Within PBE, W2MoO9 (Cmmm) (-1% biaxial strain in the (010) plane) is found to have a lattice constant a of 7.371 Å, a lattice constant b of 12.91 Å, a lattice constant c of 3.785 Å, a density of 5.603 g/cm³, a mean distance to the nearest neighbour of 1.900 Å and a shortest distance from W to its first shell of neighbours of 1.892 Å.
BaHf₃O₆ (P4/mmm, tetragonal) was studied in MACE-MPA-0 (machine-learned potential), where its lowest optical phonon at the zone centre (negative if imaginary) equals -229.9 cm⁻¹.
defect chalcopyrite cadmium indium telluride was studied in r2SCAN, where its static dielectric constant equals 11.3.
ordered PtS₀.₅Se₁.₅ (P1, triclinic) was studied in PBE+D3(BJ), where its volume equals 19.1 Å³/atom.
Within PBE, Sc₂BN₃ (P3̄m1, trigonal) (remark: doubtful: the cell is unstable against strain in DFT) is found to have an elastic constant C11 of 129.7 GPa, an elastic constant C12 of 417.9 GPa, an elastic constant C13 of 110.3 GPa, an elastic constant C33 of 459.9 GPa and an elastic constant C44 of -39.17 GPa.
Within PBE, MgCdZn2O4 (P3m1) (-1.5% biaxial strain in the (0001) plane) is found to have a computed smallest direct gap of 0.400 eV.
Measurements on GaAlO3 (alloy, R-3c) find a band gap of 6.45 eV (film, XPS energy-loss onset). Within PW91, GaAlO3 (R-3c) is found to have a computed band gap of 2.73 eV.
Mn3CoNi8 (P4/mmm) (+2.25% shear strain between [001] and [100]) was studied in MEAM (force field), where its energy relative to the unstrained cell equals 1.643 meV/atom and its shear stress equals 2.076 GPa.
Within PBEsol, SrRuO₃ (SRO) (Imma, orthorhombic) is found to have a formation energy of -1.89 eV/atom.
Within PBE, ordered Ge₀.₂₅Si₀.₇₅ (P3m1, trigonal) is found to have a lattice constant a of 3.903 Å, a lattice constant c of 6.446 Å, a density of 3.064 g/cm³ and a mean distance to the nearest neighbour of 2.389 Å.
LaGaGe (P-6m2) was studied in PBE, where its volume equals 23.7 Å³/atom.
Na2SrGeS4 (I-42m) (-1.5% uniaxial strain along [001]) was studied in PBEsol, where its energy relative to the unstrained cell equals 1.029 meV/atom and its uniaxial stress, positive in tension equals -0.823 GPa.
MgSiN₂ (magnesium silicon nitride) (P3m1, trigonal) (biaxial ε∥ = +1.5%, (0001) plane) was studied in PBE, where its volume equals 11.4 Å³/atom.
ordered W₀.₁₂₅Mo₀.₈₇₅ (P2/m, monoclinic) (+1.2% shear deformation between [001] and [010]) was studied in EAM (force field), where its energy relative to the unstrained cell equals 0.868 meV/atom and its shear stress equals 1.477 GPa.
In the lab, unstrained PbSb2O6 (P-31m) shows a band gap of 3.54 eV (powder, UV-vis diffuse reflectance). rosiaite (lead metaantimonate) (biaxial ε∥ = +0.8%, (101̄0) plane) was studied in HSE06@PBE, where its computed band gap equals 3.29 eV.
In the lab, Ga2O3 (R-3c) shows a band gap of 5.1 eV (α, corundum). Within WC, α-gallium oxide is found to have a computed band gap of 2.68 eV.
Within r2SCAN, CsCoGaF₆ (Imma, orthorhombic) is found to have a largest spin moment on one atom of 2.760 μB.
rock-salt RbBr (Fm-3m) was studied in PBE+D3, where its hole mass (harmonic mean over directions) equals 1.504 m_e.
Within PET-OMAD-S (machine-learned potential), ordered Hf₀.₇₅Ti₀.₂₅S₂ (I4̄2m, tetragonal) is found to have a lowest optical phonon at the zone centre (negative if imaginary) of -54.24 cm⁻¹.
ZrHfN2 (P4/mmm) was studied in r2SCAN (remark: doubtful: it includes the strain energy of another functional's geometry), where its formation energy equals -1.98 eV/atom.
ScTlS₂ (P6₃/mmc, hexagonal) (biaxial ε∥ = +2%, (101̄0) plane) was studied in PBEsol (remark: without LO-TO splitting), where its highest zone-center phonon equals 357 cm-1.
As measured, YNbO4 (C2/c) has a volume of 12.36 Å³/atom (diffraction). YNbO4 (P-4m2) was studied in LAK, where its volume equals 11.8 Å³/atom.
SrEuTi₂O₆ (Fm3̄m, cubic) was studied in PBEsol, where its density of states at the Fermi level equals 0.428 states/eV per atom, its spin polarisation near the Fermi level equals 64.63 % and its largest spin moment on one atom equals 6.468 μB.
Within PBEsol, MgCd₂SeTe₂ (P3m1, trigonal) ([11̄00] axis strained uniaxially by -0.8%) is found to have a mean transverse strain of 0.285 %.
Zn2STe (P-4m2) was studied in PET-OMat-S (machine-learned potential), where its bulk modulus equals 52 GPa.
A 2D form of W₃MoS₇Te (biaxial strain ε∥ = +1.2%) was studied in PET-OMat-S (machine-learned potential), where its energy relative to the unstrained cell equals 3.956 meV/atom and its mean in-plane stress, positive in tension equals 1.724 N/m.
Within r2SCAN, InGa₂PSb₂ (Imm2, orthorhombic) ([100] axis strained uniaxially by +2.4%) is found to have a volume of 28.1 Å³/atom.
ordered Nb₀.₅Ta₀.₅Si (Pmmm, orthorhombic) was studied in PBE+SOC, where its density of states within about 0.2 eV of the Fermi level equals 0.469 states/eV per atom and its mean Fermi velocity equals 7.227 10⁵ m/s.
A sheet of GeSSe (on the lattice of SnSSe) was studied in TPSS, where its computed smallest direct gap equals 0.706 eV.
Within EAM (force field), W3Mo (P2/m) (-1.6% biaxial strain in the (100) plane) is found to have an energy relative to the unstrained cell of 13.84 meV/atom and a mean in-plane stress, positive in tension of -8.848 GPa.
Within PBEsol, Rb₂SiF₆ (rubidium hexafluorosilicate) (Fm3̄m, cubic) ([111] axis strained uniaxially by -0.5%) is found to have a static dielectric constant of 5.4.
Within PBE, indium antimonide-I (under biaxial strain of +2% in the (111) plane, other dimensions fixed) is found to have an energy relative to the unstrained cell of 7.732 meV/atom and a mean in-plane stress, positive in tension of 1.628 GPa.